Cs2SnBrClI4 (space group I4mm, no. 107) / PBE0@PBE / calculated band gap Eg 2.0 eV
Ba2YNbO6 (space group Fm-3m), -2% biaxial strain in the (111) plane / LAK / calculated band gap Eg 3.5 eV; vs measured: unstrained Ba2YNbO6 (Fm-3m): band gap 3.8 eV (powder, diffuse reflectance)
InGaAs2 (space group P3m1), on the lattice of InGaP2 / GGA-PBE (remark: doubtful: the gap is so narrow that the bands may be crossed or inverted) / calculated band gap Eg 0.0 eV; vs measured: Ga0.5In0.5As (alloy): band gap 0.8 eV (polycrystal, 100 K, direct, n = 5e16 to 2.5e18 cm-3, photoconductivity)
GeBi4Te7 (space group P-3m1, no. 164) / rVV10 / calculated band gap Eg 0.4 eV; vs measured: band gap 0.22 eV (0 K, intrinsic conductivity against temperature)
TaNbO5 (space group Pmm2, no. 25) / HSE06@PBE / calculated band gap Eg 3.9 eV
Sn2GeSiO8 (space group Pm, no. 6), +0.75% biaxial strain in the (001) plane / HSE06@PBE / calculated band gap Eg 3.3 eV
monoclinic ZrO2 (space group P21/c), +1% uniaxial strain along [001] / GGA-PBE / calculated band gap Eg 3.6 eV; vs measured: unstrained ZrO2 (P21/c): band gap 5.5 eV
CaPbZrTiO6 (space group Pm, no. 6) / LDA+U / calculated band gap Eg 3.0 eV
WMo3Te8 (space group Imm2, no. 44) / rev-vdW-DF2 / calculated band gap Eg 0.7 eV
VRuSi (space group F-43m) / rSCAN / calculated band gap Eg 0.0 eV
MgZn4S5 (space group I-4) / GGA-PBEsol / calculated band gap Eg 2.3 eV
TiZrS4 (space group P-3m1) / GGA-PBEsol / calculated band gap Eg 0.2 eV
KNbCl6 (space group F-43m) / PBE0 / calculated band gap Eg 3.9 eV
KBiTi2O6 (space group P4/mmm, no. 123), at 10 GPa / HSEsol / calculated band gap Eg 3.4 eV; vs measured: K0.5Bi0.5TiO3 (alloy, P4mm) at ambient pressure: optical gap 3.01 eV (ceramic, direct, UV-visible)
Ca3Ga2O5Cl2 (space group I4/mmm, no. 139), -2% uniaxial strain along [110] / r2SCAN+rVV10 / calculated band gap Eg 3.3 eV
NaAuSe (space group P4/nmm, no. 129) / PBEsol+SOC / calculated band gap Eg 0.0 eV
Sr3P4 (space group Fdd2) / HSE06@PBE / calculated band gap Eg 1.5 eV
GeC5 (space group P3m1, no. 156), +1.2% biaxial strain in the (0001) plane / HSE06 hybrid DFT (remark: doubtful: the k-points may have missed a band edge, or a crossing of bands) / calculated band gap Eg 2.1 eV
Se (selenium) (space group Pm-3m, no. 221) / PBEsol+SOC / calculated band gap Eg 0.0 eV; vs measured: Se (hexagonal selenium, P3121): band gap 1.8 eV (quoted experimental value)
pyrite-type tin dioxide (space group Pa-3, no. 205) / PBE0@PBE / calculated band gap Eg 2.6 eV; vs measured: SnO2 (P42/mnm): band gap 3.6 eV (n-type)
CsPbClI2 (space group Pmmm) / GW (G0W0 from PBE) / calculated band gap Eg 3.6 eV
Föppl-structure lithium peroxide, -0.8% uniaxial strain along [11-20] / PBE+D3(BJ) / calculated band gap Eg 2.0 eV; vs measured: unstrained LiO (P63/mmc): optical gap 3.0 eV (powder, 295 K, UV/Vis diffuse reflectance)
AlAgCu (space group Imma, no. 74), on the lattice of MgAgCu / r2SCAN meta-GGA / calculated band gap Eg 0.0 eV
PbSn (space group P2/c, no. 13) / GGA-PBE / calculated band gap Eg 0.0 eV